According to DFT (LDA), LaY2Al9 (space group R-3m) has a mean atomic volume of 19 A^3/atom. According to r2SCAN+D3(BJ), Mg6InSn (space group P-6m2) has a mean atomic volume of 22 A^3/atom. According to rev-vdW-DF2, BaRh2In (space group R-3m) has a mean atomic volume of 26 A^3/atom. At the DFT-HSE06 level, In2Zn2CdO6 (space group R3m, no. 160) ((11-20) in-plane biaxial strain of +1.5%) shows a mean atomic volume of 14 A^3/atom. According to DFT-PBEsol, Zn4MgSSe4 (space group I-4m2, no. 119) ([001] axis strained uniaxially by +1%) has a mean atomic volume of 22 A^3/atom. At the HSEsol level, Nb3Mo5 (space group Fmmm) shows a mean atomic volume of 16 A^3/atom. According to DFT-HSE06, InCuSiSe4 (space group I-4, no. 82) has a mean atomic volume of 25 A^3/atom. At the DFT-PBEsol level, InCoPdSc (space group F-43m, no. 216) shows a mean atomic volume of 16 A^3/atom. According to DFT-PBEsol, Pt8Zr (space group I4/mmm, no. 139) has a mean atomic volume of 15 A^3/atom. At the DFT-r2SCAN level, Si7Ge9 (space group P3m1, no. 156) ([0001] axis strained uniaxially by +2.4%) shows a mean atomic volume of 22 A^3/atom. According to DFT-r2SCAN, AlGaSb2 (space group R3m, no. 160) has a mean atomic volume of 29 A^3/atom. According to DFT (LDA), MgSc2Zr (space group P4mm) has a mean atomic volume of 22 A^3/atom. According to DFT-HSE06, beryllia (BeO) (space group P4_2/mnm, no. 136) ([110] axis strained uniaxially by -2%) has a mean atomic volume of 7 A^3/atom. Measurements on unstrained BeO (P42/mnm) find a volume of 6.97 Å³/atom (diffraction). At the DFT-HSE06 level, InTlNa2Br4 (space group P2/m, no. 10) ([100] axis strained uniaxially by -3%) shows a mean atomic volume of 32 A^3/atom. According to DFT-r2SCAN, SOD-zinc(II) oxide has a mean atomic volume of 14 A^3/atom. In the lab, ZnO (P63mc) shows a volume of 11.90 Å³/atom (293 K, diffraction). At the N12 level, germanium ditelluride (GeTe2) (space group Pbcn, no. 60) shows a mean atomic volume of 29 A^3/atom.